First-principles data

r2SCAN gives Zr₂TaNb₂N₅ (Imm2, no. 44) (+2% uniaxial strain along [100]) a volume of 11.3 A^3/atom.
PBE+D3(BJ) predicts that InS (R3m, no. 160) has a volume of 26.2 A^3/atom. As measured, InS (Pnnm) has a volume of 23.29 Å³/atom (diffraction).
GFN1-xTB (tight binding) predicts that Pd has a volume of 15.8 A^3/atom. When it is measured, the volume is 14.75 Å³/atom (diffraction).
PET-OMAD-S (machine-learned potential) gives HfMoN2 (P-6m2) (at 15 GPa) a volume of 10.2 A^3/atom.
PBE+D3(BJ) predicts that Ca₂Cu (Pnma, no. 62) (+3.6% uniaxial strain along [100]) has a volume of 30.3 A^3/atom.
GFN1-xTB (tight binding) predicts that Ge5Si7 (P3m1) has a volume of 22.9 A^3/atom.
MACE-MPA-0+D3(BJ) (machine-learned potential) gives MgCdZn₂O₄ (P3m1, no. 156) (at 4 GPa) a volume of 12.7 A^3/atom.
PET-MAD-S 1.6 (machine-learned potential) gives Ti₃Ta₂NbC₆ (P3m1, no. 156) (+1.6% biaxial strain in the (0001) plane) a volume of 10.9 A^3/atom.
r2SCAN gives tetragonal Ruddlesden-Popper Sr₃Hf₂O₇ (at 6 GPa) a volume of 14.1 A^3/atom.
PBEsol predicts that Ca₂Ge (P6₃/mmc, no. 194) (at 4 GPa) has a volume of 23.6 A^3/atom. When Ca2Ge (P63mc) at ambient pressure is measured, the volume is 31.39 Å³/atom (diffraction).
PBE predicts that Ga₃AlAs₄ (P3m1, no. 156) (at 3 GPa) has a volume of 22.9 A^3/atom.
PET-OMat-S (machine-learned potential) predicts that FeNiB₂ (I4̄m2, no. 119) has a volume of 8.0 A^3/atom.
SevenNet-0 (machine-learned potential) gives SiGe5N8 (Pm) a volume of 12.3 A^3/atom.
r2SCAN predicts that Pb₃ZrTi₂O₉ (Cmmm, no. 65) has a volume of 13.0 A^3/atom.
r2SCAN predicts that Ga₂AlSb₃ (C222₁, no. 20) has a volume of 29.1 A^3/atom.
PBEsol gives In3AlP4 (P3m1) a volume of 24.1 A^3/atom.
SevenNet-l3i5 (machine-learned potential) gives Ba₂InNbO₆ (P4/mmm, no. 123) a volume of 15.0 A^3/atom.
PBEsol predicts that AlGaSb₂ (P3m1, no. 156) has a volume of 29.0 A^3/atom.
MACE-MPA-0 (machine-learned potential) predicts that wurtzite AlP has a volume of 20.8 A^3/atom.
PET-MAD-S 1.6 (machine-learned potential) predicts that Mg₅In₂ (C2/m, no. 12) (+2% biaxial strain in the (100) plane) (remark: doubtful) has a volume of 23.4 A^3/atom.
PBE gives Ga₄AlAs₅ (Cm, no. 8) a volume of 23.7 A^3/atom.
PET-OMat-S (machine-learned potential) gives NiAs-type CuSn a volume of 19.4 A^3/atom. Experimentally, it has a volume of 19.33 Å³/atom (diffraction).
PBE predicts that GdYSb₂ (R3̄m, no. 166) has a volume of 30.4 A^3/atom.
MACE-MPA-0 (machine-learned potential) predicts that AuSbAsCl (R3m, no. 160) (remark: doubtful: it relaxed to a cell whose proportions differ from the given one's by over 8%) has a volume of 29.7 A^3/atom.
rev-vdW-DF2 predicts that GeBi₃SbS₇ (P3m1, no. 156) has a volume of 24.8 A^3/atom.
PBEsol predicts that ZrSi₃C₃Sn (P3m1, no. 156) has a volume of 14.4 A^3/atom.
PET-OMat-S (machine-learned potential) predicts that hexagonal La2O3 (P-3m1) (+2% biaxial strain in the (0001) plane) has a volume of 16.8 A^3/atom. When unstrained La2O3 (Ia-3) is measured, the volume is 18.62 Å³/atom (diffraction).
rigid-ion Morse (force field) predicts that MgZnO₂ (P3̄m1, no. 164) has a volume of 9.3 A^3/atom.
SevenNet-l3i5 (machine-learned potential) gives AuGa₃ (Pm3̄n, no. 223) (at 10 GPa) a volume of 16.8 A^3/atom.
PBE gives AlB₃N₂As₂ (P3m1, no. 156) (at 1 GPa) a volume of 11.5 A^3/atom.
revPBE predicts that YZr3 (Pm-3m) has a volume of 25.5 A^3/atom.
PBEsol predicts that GeSiCSn (Pm, no. 6) has a volume of 18.1 A^3/atom.